According to r2SCAN, Pt4Ni5 (space group C2/m) (no spin) has a density of electronic states g(E) within roughly 0.4 eV on either side of the Fermi level of 1.803 states/eV per atom.
At the HSE06 level, CuCo₂Hf₄ (space group R-3m) (remark: doubtful: it includes the strain energy of another functional's geometry) shows a formation enthalpy of 0.00 eV per atom.
At the optB88-vdW level, GaAgTi (space group P6₃/mmc) shows a density of electronic states g(E) within roughly 0.2 eV on either side of the Fermi level of 0.937 states/eV per atom.
At the PBEsol level, Sn₂MoO₆ (space group P4₂/mnm) (remark: doubtful) shows a formation enthalpy of -1.77 eV per atom.
At the HSE06 level, L21 Co₂MnSi ((111) plane strained biaxially by +2%) shows a magnetization M of 1.27 μ_B/atom. As measured, unstrained Co2MnSi (Fm-3m) has a saturation moment per atom of 1.27 μB (ground state).
According to HSE06, chalcostibite CuSbS₂ (space group Pnma) (uniaxial strain ε = -3.6% along [010]) has a computed energy band gap of 1.66 eV. Experiment gives unstrained CuSbS2 (Pnma) a band gap of 1.4 eV (powder, diffuse reflectance).
According to TM, SnBiS (space group C2/m) (at 3 GPa) has a density of electronic states g(E) within roughly 0.2 eV on either side of the Fermi level of 0.224 states/eV per atom.
At the r2SCAN level, GaAlIn₂Sc₈ (space group Imm2) ((100) plane strained biaxially by +1.5%) shows a longest Al–neighbour distance in the first coordination sphere of 3.261 Å and an out-of-plane strain normal to (100) of -1.080 %.
At the r2SCAN level, Ir₂FeHf₃ (space group P4/mmm) (remark: doubtful) shows a magnetization M of 0.28 μ_B/atom.
At the MACE-MPA-0 (machine-learned potential) level, Ni₃PtFe₃Mn (space group Cm) (remark: not the ground state) shows a V/N of 12.2 Å3/atom.
At the HSE06 level, Ga₂SSe₂ (space group C2/m) (lattice fixed to that of Sc₂SSe₂) shows a computed energy band gap of 1.12 eV.
At the r²SCAN+SOC level, InTi₃ (space group P4/mmm) shows a density of electronic states g(E) within roughly 0.2 eV on either side of the Fermi level of 1.293 states/eV per atom.
At the TM level, C26H12Cl4GaS14 (space group P21/m) (remark: doubtful: it includes the strain energy of another functional's geometry) shows a formation enthalpy of -0.03 eV per atom.
According to GAM, Ni₁₂PtFeCo₄ (space group P-1) (uniaxial strain ε = +2% along [100]) has a magnetization M of 1.04 μ_B/atom.
According to SevenNet-0 (machine-learned potential), Ga4Al2PSb5 (space group P3m1) (+2.25% uniaxial strain along [1-100], other dimensions held) has a ΔE vs. the undeformed cell of 3.116 meV/atom and a uniaxial stress (+ tensile, − compressive) of 1.530 GPa.
According to optB88-vdW, HgMgTe₂ (space group C2/c) (remark: doubtful: it includes the strain energy of another functional's geometry) has a formation enthalpy of -0.45 eV per atom.
At the PET-OMat-S+D3(BJ) (machine-learned potential) level, Zn₃Cd₃SSe₅ (space group P3m1) shows a lowest optical phonon frequency at Γ (imaginary shown as negative) of 22.92 cm-1.
At the r2SCAN level, ZnPt₂Co (space group P4mm) shows a magnetization M of 0.51 μ_B/atom.
At the PBEsol level, ZrPtNi3Pd (space group Cm) (Cm order with 33% unlike pairs) shows a V/N of 13.4 Å3/atom.
At the r2SCAN level, Fe₃Mn (space group P2/m) shows a computed energy band gap of 0.00 eV.
At the PBEsol level, HfMn2Ga5 (space group I4/mmm) (spins alternating (110) planes) shows a computed energy band gap of 0.00 eV.
According to M11-L, Fe₃MnN₄ (space group Pc) (remark: doubtful: the average over energy may be far from the value at the Fermi level itself, and can even change the other way) has a density of electronic states g(E) within roughly 0.4 eV on either side of the Fermi level of 0.482 states/eV per atom.
At the PET-OMat-S (machine-learned potential) level, Cu₉Ag₂ZnNi₃ (space group Cm) shows a bulk modulus B0 of 139 GPa.
At the HSE06+BSE level, Ta₂YLaO₈ (space group P2) (applied [010]–[001] shear of +1.2%) (remark: doubtful) shows a ground-state direct-exciton binding energy of 0.979 eV and a BSE refractive index at 589 nm of 2.176.
According to HSE06, FePtNi14 (space group Amm2) (remark: doubtful: it includes the strain energy of another functional's geometry) has a formation enthalpy of -0.18 eV per atom.
At the PBEsol level, Mn₃W₅ (space group I4/mmm) (remark: doubtful; without LO-TO splitting) shows an ω_max(Γ) of 244 cm-1.
At the PBEsol level, Cu₃CaO₄ (space group Cmmm) (under uniaxial strain of -1.5% in the [010] direction, other dimensions fixed) shows a density of electronic states g(E) within roughly 0.2 eV on either side of the Fermi level of 0.325 states/eV per atom, a spin polarization near EF of -0.58 % and a largest atomic spin magnetic moment of 0.123 μB.
According to PBEsol, PbNa₂I₄ (space group P2/m) has a V/N of 37.8 Å3/atom.
According to SevenNet-0 (machine-learned potential), La₅As₄Bi (space group I4/mmm) has a bulk modulus B0 of 59 GPa.
According to HSE06, Ga₄SnTe₇ (space group Pc) (remark: doubtful) has an effective mass of electrons of 0.31 m_0.
At the PBEsol+SOC level, Mn2Cu9Sb (space group P4/mmm) (at 1.5 GPa) shows a density of electronic states g(E) within roughly 0.4 eV on either side of the Fermi level of 0.537 states/eV per atom, a largest atomic spin magnetic moment of 3.628 μB and a maximum absolute local orbital moment of 0.012 μB.
According to LDA, Cd₂GeO₄ (space group Pbam) (remark: doubtful: it includes the strain energy of another functional's geometry) has a formation enthalpy of -1.65 eV per atom.